{"formula": "hexagonal NbPt₂", "sg": "P6/mmm, No. 191", "case": "under 12 GPa", "expt.": "NbPt2 (Immm) at ambient pressure: volume 15.60 Å³/atom (diffraction)", "xc": "GGA-PBEsol", "volume [Å³/atom]": 15}
{"formula": "tetragonal ordered Ga₀.₅Al₀.₅N", "sg": "P4/mmm, No. 123", "case": "(100) in-plane biaxial strain of -2%", "xc": "PBEsol+D3(BJ)", "volume [Å³/atom]": 8}
{"formula": "Ta2Si", "sg": "I4/mcm", "xc": "HSE", "volume [Å³/atom]": 16}
{"formula": "hexagonal Mg₂PtAl", "sg": "P6₃/mmc, No. 194", "xc": "r²SCAN", "volume [Å³/atom]": 18}
{"formula": "cubic LaFeF₆", "sg": "Fm3̄m, No. 225", "case": "(110) in-plane biaxial strain of -1.6%", "xc": "CAM-B3LYP", "volume [Å³/atom]": 19}
{"formula": "orthorhombic ordered Cd₀.₅Mg₀.₅S₀.₇₅Se₀.₂₅", "sg": "Amm2, No. 38", "xc": "PET-MAD-S 1.6 (machine-learned potential)", "volume [Å³/atom]": 25}
{"formula": "rhombohedral ordered In₀.₈Al₀.₂As₀.₆Sb₀.₄", "sg": "R3m, No. 160", "case": "(0001) in-plane biaxial strain of +1.5%", "xc": "HSE", "volume [Å³/atom]": 31}
{"formula": "Ba2AuSi", "sg": "R3m", "xc": "OFR2", "volume [Å³/atom]": 38}
{"formula": "orthorhombic GeS", "sg": "Pnma", "expt.": "volume 20.48 Å³/atom (diffraction)", "xc": "r2SCAN+rVV10", "volume [Å³/atom]": 21}
{"formula": "TiWCrC3", "sg": "P3m1", "xc": "HSE", "volume [Å³/atom]": 10}
{"formula": "hexagonal BaPtSn", "sg": "P6̄m2, No. 187", "xc": "OFR2", "volume [Å³/atom]": 29}
{"formula": "trigonal Ga₃NPAs", "sg": "P3m1, No. 156", "xc": "rev-vdW-DF2", "volume [Å³/atom]": 18}
{"formula": "orthorhombic ordered Hg₀.₂₅Mg₀.₇₅Te₀.₅Se₀.₅", "sg": "Amm2, No. 38", "xc": "LDA", "volume [Å³/atom]": 29}
{"formula": "antifluorite Mg₂C", "xc": "SevenNet-0+D3(BJ) (machine-learned potential)", "volume [Å³/atom]": 13}
{"formula": "rhombohedral WSSe", "sg": "R3m, No. 160", "case": "(0001) in-plane biaxial strain of +1%", "xc": "SevenNet-0+D3(BJ) (machine-learned potential)", "volume [Å³/atom]": 19}
{"formula": "tetragonal Y₄ZnGa₃", "sg": "P4/mmm, No. 123", "xc": "GGA-PBEsol", "volume [Å³/atom]": 22}
{"formula": "orthorhombic TiWN₂", "sg": "Pmm2, No. 25", "xc": "LDA", "volume [Å³/atom]": 10}
{"formula": "cubic NaZrRhSn", "sg": "F4̄3m, No. 216", "xc": "GGA-PBEsol", "volume [Å³/atom]": 18}
{"formula": "SbBr3", "sg": "P-1", "expt.": "SbBr3 (P212121): volume 34.39 Å³/atom (diffraction)", "xc": "rVV10", "volume [Å³/atom]": 34}
{"formula": "orthorhombic YGaAl₃N₅", "sg": "Imm2, No. 44", "case": "(100) in-plane biaxial strain of +1.5%", "xc": "LDA", "volume [Å³/atom]": 12}
{"formula": "rhombohedral ThOHI", "sg": "R3̄m, No. 166", "xc": "rVV10", "volume [Å³/atom]": 20}
{"formula": "WVSiGe", "sg": "Pmm2", "xc": "r²SCAN", "volume [Å³/atom]": 15}
{"formula": "zinc blende ZnS", "expt.": "volume 19.84 Å³/atom (diffraction)", "xc": "LDA", "volume [Å³/atom]": 19}
{"formula": "wurtzite AlAs", "sg": "P6₃mc, No. 186", "case": "-1.2% axial strain in the [0001] direction", "expt.": "unstrained AlAs (F-43m): volume 22.67 Å³/atom (diffraction)", "xc": "GGA-PBEsol", "volume [Å³/atom]": 23}